{"formula": "Zr2AgAuCd4", "sg": "Amm2", "xc": "MACE-MPA-0 (machine-learned potential)", "bulk modulus B [GPa]": 80}
{"formula": "Fe2NiSn", "sg": "P4/mmm", "xc": "PBEsol", "bulk modulus B [GPa]": 168}
{"formula": "Co2Fe2Si", "sg": "R-3m", "xc": "r²SCAN", "bulk modulus B [GPa]": 203}
{"formula": "ordered AlP0.5As0.5", "sg": "R-3m", "xc": "r²SCAN", "bulk modulus B [GPa]": 75}
{"formula": "SrGe3Te4", "sg": "Pm", "xc": "MACE-MPA-0 (machine-learned potential)", "bulk modulus B [GPa]": 29}
{"formula": "CoKSe2", "sg": "C2/c", "xc": "PET-OMat-S (machine-learned potential)", "remark": "not the ground state", "bulk modulus B [GPa]": 16}
{"formula": "Y4SiGeTe2", "sg": "Cmmm", "xc": "PET-OMat-S (machine-learned potential)", "bulk modulus B [GPa]": 65}
{"formula": "1T-Lu2CCl2", "xc": "rVV10", "bulk modulus B [GPa]": 46}
{"formula": "SnInTi4C2", "sg": "P-6m2", "xc": "PBEsol", "bulk modulus B [GPa]": 144}
{"formula": "PtCo4Fe", "sg": "F-43m", "xc": "PBEsol", "bulk modulus B [GPa]": 229}
{"formula": "MgSc2SiO6", "sg": "R-3", "xc": "PBEsol", "bulk modulus B [GPa]": 153}
{"formula": "AlZnSc2", "sg": "P4/mmm", "xc": "GAM", "bulk modulus B [GPa]": 85}
{"formula": "SnPbGa2Rb2", "sg": "P4mm", "xc": "MACE-MPA-0 (machine-learned potential)", "bulk modulus B [GPa]": 14}
{"formula": "ZnCaGe", "sg": "P6_3/mmc", "xc": "PBEsol", "bulk modulus B [GPa]": 55}
{"formula": "VKSe2", "sg": "P6_3/mmc", "case": "on the lattice of KNbSe2", "xc": "MACE-MPA-0 (machine-learned potential)", "bulk modulus B [GPa]": 45}
{"formula": "Ti6InGaN2", "sg": "P4/mmm", "xc": "PET-OMAD-S (machine-learned potential)", "bulk modulus B [GPa]": 151}
{"formula": "RbCN", "sg": "Pmmn", "xc": "HSE06", "bulk modulus B [GPa]": 14}
{"formula": "MgInAsSe", "sg": "R3m", "xc": "SevenNet-0 (machine-learned potential)", "bulk modulus B [GPa]": 41}
{"formula": "ScInCr2O8", "sg": "P-3m1", "xc": "PBEsol", "bulk modulus B [GPa]": 36}
{"formula": "Zr4B3C", "sg": "Pm-3m", "xc": "PET-OMAD-S (machine-learned potential)", "bulk modulus B [GPa]": 168}
{"formula": "NiTaGe", "sg": "P4/nmm", "xc": "SevenNet-0 (machine-learned potential)", "bulk modulus B [GPa]": 185}
{"formula": "Al4BP5", "sg": "I-4m2", "case": "on the lattice of Ga4BP5", "xc": "r²SCAN", "bulk modulus B [GPa]": 105}
{"formula": "Ir3Hf", "sg": "Pm-3m", "measured": "bulk modulus = 297.9 GPa (sound velocity)", "xc": "LDA", "bulk modulus B [GPa]": 324}
{"formula": "SnCs2Cl2At2", "sg": "I4/mmm", "xc": "PET-MAD-S 1.6 (machine-learned potential)", "bulk modulus B [GPa]": 14}